Computed values

1. orthorhombic Au6AgAl2 [Fmmm]: r2SCAN meta-GGA average DOS within approximately ±0.2 eV of the Fermi level 0.242 states/eV per atom
2. orthorhombic EuCa2Sn4 [Immm]: HSE06 hybrid DFT magnetic moment 1.0 Bohr magnetons per atom
3. monoclinic Au2HgSnSSe3 [Cm]: PET-OMAD-S (machine-learned potential) cell volume per atom 26 Å³ per atom
4. rhombohedral PbSnO3 [R-3], at 10 GPa: GW (G0W0@r2SCAN) theoretical minimum direct energy gap 4.198 eV [lab value: PbSnO3 (Fd-3m) at ambient pressure: band gap 2.8 eV (powder, UV-vis diffuse reflectance)]